Calculated properties

LDA gives Ru4Mn (R-3m) (at 4.5 GPa) a calculated bandgap energy of 0.00 eV.
PET-OMAD-S (machine-learned potential) gives β-tin Si (uniaxially strained by -1.2% along [110]) an atomic volume of 15.0 A^3/atom. Experimentally, unstrained Si (Fd-3m) has a volume of 20.02 Å³/atom (298 K, diffraction).
PBE gives VMo3P4 (Pmm2) (uniaxially strained by +3% along [001]) a longest P–neighbour distance in the first coordination sphere of 2.499 Å and a strain averaged over the two transverse directions of -0.708 %.
PBEsol predicts that LiBiSe3 (R-3c) (on the lattice of LiNbSe3) has a density of states within about 0.2 eV of the Fermi energy of 0.856 states/eV per atom.
PBEsol gives Al3P2As (Cc) an atomic volume of 21.2 A^3/atom.
PBE predicts that cubic CsSnBr3 (Pm-3m) has a calculated bandgap energy of 0.64 eV.
PBE predicts that GaAl2BAs4 (Pm) has an atomic volume of 21.0 A^3/atom.
r²SCAN gives TaNbC (P3m1) (P3m1-type order, 17% pairs of dissimilar atoms) a formation energy of -0.67 eV atom⁻¹.
PBEsol predicts that SiO2 (P1) has a unit-cell edge length a of 4.938 Å, a length of lattice vector b of 7.112 Å, a c-axis length of 7.118 Å, a theoretical density of 1.927 g/cm³, a mean nearest-neighbour distance of 1.622 Å and a d_min(Si–first shell) of 1.611 Å. In the lab, it shows a density of 2.281 g/cm³ (α-tridymite, triclinic (pseudo-orthorhombic)).
PET-OMAD-S (machine-learned potential) gives ZrTi3Si4 (Pmm2) a lowest optical phonon frequency at Γ (imaginary shown as negative) of 63.42 cm-1.
PET-OMAD-S (machine-learned potential) gives InAl2Sb3 (P3m1) an atomic volume of 30.8 A^3/atom.
PBEsol gives Ba2SrTi3O9 (Cmm2) a unit-cell edge length a of 5.577 Å, a length of lattice vector b of 16.71 Å, a c-axis length of 3.998 Å, a theoretical density of 5.793 g/cm³, a mean nearest-neighbour distance of 2.080 Å and a d_min(O–first shell) of 1.852 Å.
PBEsol+SOC gives In4PN3 (P-43m) a calculated bandgap energy of 0.00 eV.
RPBE gives InAl2Sb2As (Imm2) an atomic volume of 30.8 A^3/atom.
PBE gives Al3NPAs (P3m1) (uniaxially strained by +0.75% along [0001]) an atomic volume of 18.0 A^3/atom.
r²SCAN gives monoclinic Na2CO3 (+0.75% biaxial strain parallel to (001)) a lowest optical phonon frequency at Γ (imaginary shown as negative) of -56.46 cm-1, an ε_∞ (isotropic average) of 2.269 and a n_avg (long-wavelength limit, mean over directions) of 1.506. In the lab, unstrained Na2CO3 (C2/m) shows a refractive index of 1.535 (powder).